Ba2LaNbO6 (space group C2/m) | SevenNet-0 (machine-learned potential) | volume 16.7 Å^3/atom; vs experiment: volume 16.10 Å³/atom (diffraction)
Al6P5N (space group P31m), S at the P position (site 1 of 2), substituted fraction x = 1/15 | r2SCAN meta-GGA | cell length a 6.477 Å | lattice constant c 6.081 Å | mean dopant–neighbour distance over the 4 closest atoms 2.396 Å | change in average atomic volume -0.102 %